DFT results

Mg2CaSb2 [P-3m1] by GW (G₀W₀@LDA) => calculated band gap 1.4 eV
Sn2ZnNi [P-3m1] by PET-OMat-S (machine-learned potential) => shear modulus (Hill average) 30.99 GPa, Young's modulus (Hill average) 81.64 GPa, elastic constant C11 113.1 GPa, elastic constant C12 57.96 GPa, elastic constant C13 47.72 GPa, elastic constant C33 137.9 GPa
CaPb2 [P63/mmc] by DFT-LDA => density of states within about 0.2 eV of the Fermi level 0.432 states/eV per atom
HfSSe [P2_1/m] by DFT-LDA => volume 22 Å³/atom
ordered Ga0.5Al0.5Te, two-dimensional structure, -0.8% biaxial strain in its plane by r2SCAN meta-GGA (remark: doubtful) => ionization potential 5.7 eV
PbTe (lead telluride) [P6_3/mmc], -4.5% biaxial strain in the (0001) plane by DFT (PBE) => volume 34 Å³/atom [expt.: unstrained PbTe (Fm-3m): volume 33.73 Å³/atom (diffraction)]
ZrMoN2 [Pnnm] by DFT (PBE) => density 8.001 g/cm³, mean distance to the nearest neighbour 2.240 Å, lattice constant a 5.110 Å, lattice constant b 5.797 Å, lattice constant c 3.016 Å, mean distance from the Zr site to its 6 nearest neighbours 2.255 Å
TiCuAl2 [R3m] by AM05 => density of states within about 0.2 eV of the Fermi level 0.590 states/eV per atom
NiAl [R-3m] by DFT (PBE) => density 5.644 g/cm³, mean distance to the nearest neighbour 2.509 Å, lattice constant a 2.730 Å, lattice constant c 11.71 Å, mean distance from the Ni site to its 12 nearest neighbours 2.620 Å [expt.: NiAl (Pm-3m): density 5.86 g/cm³]
NaAgSe [P4/nmm], -0.75% biaxial strain in the (001) plane by MACE-MPA-0 (machine-learned potential) (remark: without LO-TO splitting) => highest zone-center phonon 161 cm-1
P4O3S3 [C2] by PBE+D3 => volume 19 Å³/atom
ordered WSe1.5S0.5, two-dimensional structure by HSE06@PBE (remark: doubtful) => ionization potential 5.2 eV
MgFeTe2 [P-4m2] by revPBE (remark: not the ground state) => volume 33 Å³/atom
Fe2CoPt [Pmmm], on the lattice of Fe2CoNi by DFT (PBEsol) => mean distance to the nearest neighbour 2.362 Å, mean distance from the Pt site to its 12 nearest neighbours 2.519 Å
LaMg2SbO6 [R-3] by GW (G₀W₀@PBEsol) => calculated band gap 5.4 eV
AlGa2PAs2 [P3m1], +1.2% uniaxial strain along [0001] by GLLB-SC => calculated band gap 1.4 eV